## graphite (C) in P6_3/mmc
rVV10 results
volume: 9 Å³/atom
measured: volume 8.82 Å³/atom (diffraction)

## AlP in Imm2, selenium at the phosphorus position, under -1% of biaxial strain in the (110) plane, 1 in 16
DFT (PBEsol) results
lattice constant a: 3.830 Å
lattice constant b: 3.907 Å
lattice constant c: 5.416 Å
mean distance from the doped site to its 4 nearest neighbours: 2.521 Å
change in volume per atom: 0.408 %

## Ga4Te2SeS in Cm
rVV10 results
volume: 28 Å³/atom

## InGaS2 in P-3m1, two-dimensional crystal, 3 layers
r2SCAN+rVV10 results
electron effective mass: 0.21 m_e

## zinc-blende AlAs in F-43m, (110) surface, 4.1 Å film
HSE06@PBE results
calculated smallest direct gap: 2.842 eV
measured: bulk AlAs (zinc blende, F-43m): smallest direct gap 3.03 eV (300 K)

## Ni2TlS2(101) surface in I4/mmm, 3.6 Å film
DFT (r2SCAN) results
density of states within about 0.2 eV of the Fermi level: 0.612 states/eV per atom

## Hg2ZnTe3(010) surface in Imm2, 13.8 Å film
DFT (PBE) results
surface energy: 0.1 J/m2

## Y2HfGeO7(010) surface in Cm, 13.9 Å film
DFT (PBE) results
remark: doubtful: it includes the strain energy of another functional's geometry
surface energy: 1.2 J/m2

## KRbMn2F6 in Fm-3m
DFT (PBE) results
remark: not the ground state
magnetic moment: 1.0 μB/atom

## Cd2HfZrO6 in R3
DFT (PBEsol) results
remark: doubtful
lattice constant c: 14.42 Å

## W2Mo2S7Se in Pm, two-dimensional crystal, 2 layers
PBE0@PBE results
calculated smallest direct gap: 2.665 eV

## HfO2 in P-3m1, sheet, 3 layers
PBE+D3(BJ) results
cleavage energy: 0.4 J/m2

## Ga2Al2SbAs3 in Pm
DFT-LDA results
electron effective mass: 0.06 m_e

## Ca2WMoO8 in C2, zinc at the calcium position (site 1 of 2), 1 in 4
DFT (PBE) results
lattice constant a: 7.399 Å
lattice constant b: 11.59 Å
lattice constant c: 5.224 Å
mean distance from the doped site to its 8 nearest neighbours: 2.485 Å
change in volume per atom: -1.915 %

## coesite (SiO2) in C2/c
SevenNet-l3i5 (machine-learned potential) results
formation energy: -2.8 eV/atom
measured: formation enthalpy -907.7 kJ/mol (298.15 K, lead borate solution calorimetry against quartz)

## β-PtI2(001) surface in P2_1/c, 13.4 Å film
HSE06@PBE results
ionization potential: 6.4 eV

## AuCuSn2(10-10) surface in P-3m1, 11.2 Å film
rev-vdW-DF2 results
work function: 4.5 eV

## InGaAsSb(11-20) surface in P3m1, 8.6 Å film
DFT (PBEsol) results
electron affinity: 3.9 eV

## La2YS3 in Immm
DFT (PBE) results
formation energy: -2.1 eV/atom

## L12 ZrIr3 in Pm-3m
DFT (PBE) results
formation energy: -0.7 eV/atom

## VWN2 in Imm2, manganese at the vanadium position, 1 in 8
HSEsol results
net spin moment of the cell: 7.118 μB
largest spin moment on one atom: 3.785 μB

## B1 CdO
DFT (PBE) results
formation energy: -1.0 eV/atom
measured: formation enthalpy -258.4 kJ/mol (298 K, Kubaschewski thermochemical tables)

## CoAlO3(0001) surface in R-3, 17.1 Å film
PET-OMat-S (machine-learned potential) results
surface energy: 1.5 J/m2

## TaWMoN3 in Pmn2_1, neutral vacancy on the tantalum sublattice, 24-atom cell, from the pure elements
WC results
remark: doubtful: it includes the strain energy of another functional's geometry
formation energy: 1.0 eV

## TaNb2P3 in Cc, (010) surface, 7.0 Å film
PET-OMAD-S (machine-learned potential) results
surface energy: 2.5 J/m2

## In5P4As in R3m
MACE-MPA-0 (machine-learned potential) results
lowest optical phonon at the zone centre (negative if imaginary): 35.99 cm⁻¹

## alpha-PbO
r2SCAN+rVV10 results
calculated smallest direct gap: 2.510 eV
measured: smallest direct gap 2.84 eV (300 K, optical absorption)

## BSbO4 in I-4, (100) surface, 12.0 Å film
HSE06@PBE results
ionization potential: 7.7 eV

## TaIrSi(010) surface in Pnma, 7.6 Å film
rev-vdW-DF2 results
density of states within about 0.2 eV of the Fermi level: 0.691 states/eV per atom

## Sb2Te3 in R-3m, two-dimensional crystal, 3 layers
vdW-DF-cx results
electron affinity: 4.3 eV

## MgZnO2 in P-3m1, neutral magnesium-on-zinc antisite defect (site 1 of 2), 48-atom cell, from the pure elements
DFT (PBEsol) results
formation energy: -2.9 eV

## beta-Ge3N4(0001) surface in P6_3/m, 4.6 Å film
PBE0@PBE results
calculated band gap: 2.2 eV